Calculated properties

Crystal  Space group  System  experimental value  Functional  Remark  Result
Zr3Zn  Pmm2  -  -  DFT-PBEsol  -  atomic volume 20 Å³/atom
ZrVCl6  Fm-3m, cubic  -  -  SevenNet-0 (machine-learned potential)  not the ground state  polycrystalline shear modulus in the Voigt-Reuss-Hill approximation 13.87 GPa; modulus of elasticity (Hill average) 36.21 GPa; elastic tensor component C11 61.95 GPa; elastic tensor component C12 15.56 GPa; elastic tensor component C44 9.70 GPa; Poisson's ratio from the Hill-averaged bulk and shear moduli 0.305
ZrTi3Si8  Amm2  -  -  optB86b-vdW  doubtful: it includes the strain energy of another functional's geometry  heat of formation -0.6 eV atom⁻¹
Mn2ZrTiO6  R3, rhombohedral  (0001)-plane biaxial strain: +3.6%, cell clamped out of plane  -  LDA+U  not the ground state  calculated bandgap 1.8 eV
Fe3CoNi8  Pmmm  -2.25% biaxial strain in the (100) plane, other dimensions held  -  DFT-PBEsol  -  near-Fermi-level density of states (DOS, window half-width ≈ 0.4 eV) 0.825 states/eV per atom; near-EF spin polarization -51.50 %; maximum atom-resolved spin moment 2.748 Bohr magnetons; strain energy Es 18.16 meV/atom; mean in-plane stress σ∥ (positive = tensile) -12.79 GPa
Ga5AlN6  P3m1, trigonal  ε_biax = -1.5% in the (0001) plane  -  DFT-PBEsol  -  hole conductivity effective mass (directional harmonic mean) 0.529 mₑ; strain energy Es 7.014 meV/atom; mean in-plane stress σ∥ (positive = tensile) -6.853 GPa
rock-salt TiC  Fm-3m  at 2 GPa  -  DFT-PBEsol  -  near-Fermi-level density of states (DOS, window half-width ≈ 0.2 eV) 0.152 states/eV per atom; Fermi-surface average of vF 5.615 10⁵ m/s
FeCo2Ga  Cmmm, orthorhombic  ε_biax = +3% in the (001) plane  -  DFT-PBEsol  -  unit-cell edge length a 5.784 Å; b-axis lattice constant 11.66 Å; unit-cell parameter c 2.770 Å; ρ 8.657 g cm⁻³; mean nearest-neighbor separation 2.453 Å; minimum first-shell distance around Fe 2.438 Å
ZrSi4GeN8  I-4  +1.6% biaxial strain in the (001) plane  -  DFT-PBE  -  strain energy Es 4.073 meV/atom; mean in-plane stress σ∥ (positive = tensile) 3.757 GPa
hexagonal diamond Sn  P63/mmc  -  Sn (I41/amd): volume = 27.06 Å³/atom (298 K, diffraction)  DFT-PBEsol  -  atomic volume 35 Å³/atom
Sb  Pm-3m, cubic  pressure: 4.5 GPa  -  DFT (LDA)  -  near-Fermi-level density of states (DOS, window half-width ≈ 0.2 eV) 0.455 states/eV per atom; Fermi-surface average of vF 16.14 10⁵ m/s
SnWO5  I4mm, tetragonal  -  -  HSE06@PBE  -  calculated lowest direct bandgap 4.012 eV
Ta2Mo2TiC5  I4/mmm, tetragonal  -  -  SevenNet-l3i5 (machine-learned potential)  -  bulk modulus 294 GPa
HfSnS3O  Cm  +1.2% uniaxial strain along [010]  -  HSE06@PBE  -  calculated lowest direct bandgap 1.454 eV
Tm2Mn12P7  P-6, hexagonal  -  -  DFT-PBE  -  atomic volume 13 Å³/atom
SrPbZr2O6  Pmm2, orthorhombic  uniaxial [010] strain of -2.4%  -  HSE06@PBE  doubtful: the step to a band edge, which was taken from another method's bands, may not hold here  calculated bandgap 4.9 eV
PdNiSi2  Pmn2_1, orthorhombic  uniaxial [010] strain of -1.2%  -  PET-MAD-S 1.6 (machine-learned potential)  -  atomic volume 13 Å³/atom
cubic SrTiO3  Pm-3m  -  volume = 11.85 Å³/atom (diffraction)  DFT-PBEsol  -  atomic volume 12 Å³/atom
AuMn2CoO4  Pmmm, orthorhombic  -  -  DFT (LDA)  -  near-Fermi-level density of states (DOS, window half-width ≈ 0.2 eV) 0.415 states/eV per atom; near-EF spin polarization 28.49 %; maximum atom-resolved spin moment 3.961 Bohr magnetons
Mo3SnS8  Pmm2, orthorhombic  -  -  rev-vdW-DF2  -  unit-cell edge length a 3.242 Å; b-axis lattice constant 12.12 Å; unit-cell parameter c 5.837 Å; ρ 4.802 g cm⁻³; mean nearest-neighbor separation 2.435 Å
WNbSe4  P-6m2, hexagonal  -  -  PBE+D3(BJ)  -  near-Fermi-level density of states (DOS, window half-width ≈ 0.2 eV) 0.462 states/eV per atom
TaW  Cmmm, orthorhombic  -  -  DFT-PBE  -  atomic volume 17 Å³/atom
In2AsSb  P-4m2  -  -  PET-MAD-S 1.6 (machine-learned potential)  -  minimum optical phonon frequency ω_min at the Γ point (imaginary modes negative) 41.43 1/cm
Li3Cd  Fm-3m, cubic  uniaxial [111] strain of -0.75%  -  PET-OMAD-S (machine-learned potential)  -  strain energy Es 0.156 meV/atom; σ (uniaxial, tension positive) -0.364 GPa